SrMgAg$_{5}$ [I-4m2] / PET-MAD-S 1.6 (machine-learned potential) / V/N 20.7 Å³/atom
AgSnBi$_{2}$Te$_{4}$ [P2/m], at 2 GPa / r2SCAN / d$_{max}$ from Bi to its first coordination shell 3.193 Å / volume change -3.714 %
Cu$_{3}$Mo$_{13}$ [Amm2] / TM / density of states within about 0.4 eV of the Fermi energy 0.816 states/eV per atom
Ir4In3Sn3 [P2/m] / PBEsol (remark: without LO-TO splitting) / top zone-centre optical mode 203 1/cm
SrMoS$_{3}$ [Pm-3m] / rMS-RPBEl / density of states within about 0.2 eV of the Fermi energy 0.515 states/eV per atom
La$_{2}$NiTiO$_{6}$ [R-3] / CHGNet 0.3.0 (machine-learned potential) (remark: not the ground state) / frequency of the lowest Γ-point optical mode (negative values denote imaginary frequencies) 48.88 1/cm
C10H4N2S2 [P21/c] / PBEsol+D3 / calculated direct gap E$_{g}$,dir 1.899 eV
Nb$_{4}$O$_{5}$ [P4$_{2}$/nmc], -0.8% biaxial strain in the (110) plane / r2SCAN / V/N 11.7 Å³/atom [experiment: unstrained Nb4O5 (P42/nmc): volume = 11.83 Å³/atom (diffraction)]
In$_{2}$TeSe [P3m1] / PET-OMat-S+D3(BJ) (machine-learned potential) / Hill shear modulus 13.90 GPa / VRH Young's modulus 35.56 GPa / elastic constant C$_{11}$ 55.01 GPa / elastic constant C$_{12}$ 21.30 GPa / elastic constant C$_{13}$ 15.34 GPa / elastic constant C$_{33}$ 35.25 GPa
Fe$_{2}$Sn [P-3m1] / HSE06 / elastic constant C$_{13}$ 48.44 GPa / elastic constant C$_{33}$ 177.0 GPa / elastic constant C$_{44}$ 27.46 GPa / maximum local spin moment 3.051 Bohr magnetons / isotropic Poisson ratio (VRH) 0.335 / longitudinal acoustic velocity (polycrystalline average) 4.282 km/s
Co4Pd3Cu [Immm] / EAM (force field) (remark: without LO-TO splitting) / top zone-centre optical mode 266 1/cm
chalcopyrite CuAlSe$_{2}$, +1.5% biaxial strain in the (100) plane / GLLB-SC / harmonic mean of the directional hole effective masses 0.516 mₑ
SnGeSi$_{2}$O$_{8}$ [P3] / r2SCAN / harmonic mean of the directional hole effective masses 2.545 mₑ
In2SnP [P63/mmc] / r2SCAN / E$_{f}$ -0.02 eV atom⁻¹
Hf3B2N [P-3m1], -1.2% uniaxial strain along [0001] / PBEsol / calculated band-gap energy 0.00 eV
LaPtSbO6 [P-31m] / BEEF-vdW / ΔE relative to the P312 configuration 48.40 meV/atom
Ba$_{2}$CoCuN$_{2}$ [Pmmm] / PBEsol / density of states within about 0.4 eV of the Fermi energy 0.571 states/eV per atom / maximum local spin moment 0.761 Bohr magnetons
CaPdAlGe [R3m] / PBEsol / E$_{f}$ -0.63 eV atom⁻¹
wolframite-type ScNbO$_{4}$ [P2/c] / B3LYP / calculated band-gap energy 5.40 eV [experiment: optical gap = 4.8 eV (from a fit with excitons, not a Tauc plot, at room temperature, by diffuse reflectance, on a powder)]
Cu$_{3}$Nb$_{2}$S$_{8}$ [P-3m1] / r2SCAN+rVV10 / V/N 21.5 Å³/atom
ZnMg3S4 [P-43m] / MACE-MPA-0 (machine-learned potential) / Hill shear modulus 9.91 GPa / VRH Young's modulus 24.64 GPa / elastic constant C$_{11}$ 28.87 GPa / elastic constant C$_{12}$ 9.52 GPa / elastic constant C$_{44}$ 10.07 GPa / isotropic Poisson ratio (VRH) 0.243
Mg4Ir4Ga2SiGe [I4mm] / HSE06 / calculated band-gap energy 0.00 eV
Ga4Se3S [Cm], +1.5% shear strain between [010] and [100] / MACE-MPA-0+D3(BJ) (machine-learned potential) / strain energy E$_{s}$ 0.197 meV/atom / stress in shear 0.174 GPa
Xe [Fm-3m] / r2SCAN+D3(BJ) / V/N 61.2 Å³/atom